{"formula": "LaCs3Br6", "sg": "Fm-3m", "xc": "SevenNet-l3i5 (machine-learned potential)", "wavenumber of the lowest-lying optical phonon at the Brillouin zone centre (negative if imaginary) [cm^-1]": -41.03}
{"formula": "tetragonal AgCs2F4", "expt.": "a = 4.581, c = 14.192 Å (diffraction)", "xc": "DFT (PBE)", "unit-cell parameter a [Å]": 4.540, "c lattice constant [Å]": 14.82, "density ρ [g/cm3]": 4.891, "mean distance to the closest neighbouring atom [Å]": 2.470}
{"formula": "RuMoWTa", "sg": "F-43m", "case": "+1% (001) biaxial strain", "xc": "DFT (PBE)", "density of states N(E) averaged over approximately E_F ± 0.2 eV [states/eV per atom]": 0.804, "avg. Fermi velocity v_F [10⁵ m/s]": 3.739, "E(ε) − E(0) [meV per atom]": 4.547, "average in-plane normal stress (+ tensile, − compressive) [GPa]": 4.462}
{"formula": "trigonal Te", "sg": "P3121", "case": "+3.6% biaxial strain in the (0001) plane", "expt.": "unstrained Te (P3121): volume 34.00 Å³/atom (diffraction)", "xc": "PBE+D3(BJ)", "mean atomic volume [Å³/atom]": 33.5}
{"formula": "Ni4Sc3Si4", "sg": "Immm", "xc": "DFT (PBE)", "E_f [eV atom⁻¹]": -0.85}
{"formula": "Sn3Ge3N8", "sg": "R3", "xc": "DFT (PBEsol)", "mean atomic volume [Å³/atom]": 13.2}
{"formula": "ZnNi2Ge", "sg": "Fm-3m", "case": "external pressure of 6 GPa", "xc": "DFT (PBEsol)", "wavenumber of the lowest-lying optical phonon at the Brillouin zone centre (negative if imaginary) [cm^-1]": 165.8}
{"formula": "Al4Ga3PAs6", "sg": "Cm", "case": "(100) plane strained biaxially by +2%, remaining dimensions unchanged", "xc": "DFT (PBE)", "calculated minimum direct band gap [eV]": 0.817}
{"formula": "Mo2SeS3", "case": "sheet, -0.8% uniaxial strain along a shortest lattice vector", "xc": "PW91", "directionally averaged hole effective mass (harmonic mean) [m_e]": 0.606}
{"formula": "zinc-blende BAs", "expt.": "band gap 1.81 eV (cubic)", "xc": "HSE06@PBE", "calculated energy band gap [eV]": 1.86}
{"formula": "AlBN2", "sg": "P-4m2", "case": "-3.6% (001) biaxial strain", "xc": "GW (G0W0@PBEsol)", "calculated energy band gap [eV]": 4.63}
{"formula": "LuYAl2O6", "sg": "Pmma", "case": "Pmma order with 33% unlike pairs", "xc": "r2SCAN meta-GGA", "total-energy difference E − E(ordered Imm2) [meV per atom]": 1.058}